DFT results

When PbTe (P6<sub>3</sub>/mmc) is calculated with SevenNet-l3i5 (machine-learned potential), the volume per atom is 35.5 Å3/atom. As measured, PbTe (Fm-3m) has a volume of 29.18 Å³/atom (diffraction). When the Ag<sub>2</sub>AlBO<sub>4</sub>(1 0 0) surface (I-4) (7.2 Å thick) is calculated with optPBE-vdW, the electron affinity is 4.62 eV. When a V<sub>Au</sub><sup>0</sup> center (6-fold site) in YAu<sub>5</sub> (F-43m) (calculated in a cell of 24 atoms) is calculated with HISS, the DOS near E<sub>F</sub> (about ±0.4 eV) is 0.379 states/eV per atom. We ran DFT-HSE06 on the CsLiSnCl<sub>6</sub>(11-20) surface (P312) (13.0 Å thick) and found that its electron affinity is 4.35 eV. When Nb<sub>2</sub>Co<sub>7</sub> (C2/m) is calculated with DFT-PBEsol, the bulk elastic modulus is 235 GPa. We ran DFT-r2SCAN on Pt<sub>5</sub>InBi (P4/mmm) and found that its a is 4.022 angstrom and its unit-cell parameter c is 7.867 angstrom. When Zr3Pt3ZnAl2 (Amm2) is calculated with DFT-PBEsol, the bulk elastic modulus is 165 GPa. We ran r²SCAN+rVV10 on the Y<sub>2</sub>CoMnO<sub>6</sub>(0 1 0) surface (P2<sub>1</sub>/c) (5.6 Å thick) (remark: doubtful: it includes the strain energy of another functional's geometry) and found that its surface energy γ is 1.67 J/m².